First-principles data

* Ba5Pb3 (space group I4/mcm): r2SCAN meta-GGA enthalpy of formation -0.7 eV/atom
* Ag2RuNbO6 (space group R-3): r2SCAN meta-GGA maximum magnetic moment on an individual atom 1.36 Bohr magnetons, magnetic energy difference ΔE = E_other − EFM (lowest-energy other order) -150 meV per magnetic atom
* As₂CsFeZn (space group P4/nmm, tetragonal): r2SCAN meta-GGA magnetic moment per atom 0.0 μB per atom
* RbAlF4 (space group P4/mbm): r2SCAN meta-GGA mass per unit volume 3.81 g/cm^3, energy above the convex hull of competing phases -19 meV/atom, atomization energy per atom 4.95 eV/atom
* ordered Ba₀.₇₅Ca₀.₂₅Se (space group P3m1, trigonal): r2SCAN meta-GGA magnetic moment per atom 0.0 μB per atom
* AuBi₂CuK₄ (space group C2/m, monoclinic): r²SCAN+rVV10 calculated band gap Eg 1.3 eV
* Hg₁₃Mn₃S₄ (space group C2/m, monoclinic): r²SCAN+rVV10 mass per unit volume 10.73 g/cm^3, atomization energy per atom 1.94 eV/atom, Fermi-level density of states 0.30 per eV per atom
* OsSi₃Ta₅ (space group P6₃/mcm, hexagonal): r2SCAN meta-GGA V/N 16 Å^3/atom
* BLuPt₃ (space group P4mm, tetragonal): r2SCAN meta-GGA V/N 15 Å^3/atom
* Ba₂Mn₂Sb₃Sn (space group Immm, orthorhombic): r2SCAN meta-GGA mass per unit volume 5.78 g/cm^3, energy above the convex hull of competing phases 46 meV/atom, atomization energy per atom 3.41 eV/atom, Fermi-level density of states 0.36 per eV per atom
* Nb₇O₁₂Sc (space group R3, rhombohedral): r2SCAN meta-GGA magnetic moment per atom 0.0 μB per atom
* Br₃CsCu₂ (space group Cmcm, orthorhombic): HSE06 hybrid DFT calculated band gap Eg 3.1 eV; vs expt.: optical gap = 3.89 eV (powder, photoluminescence excitation peak at room temperature)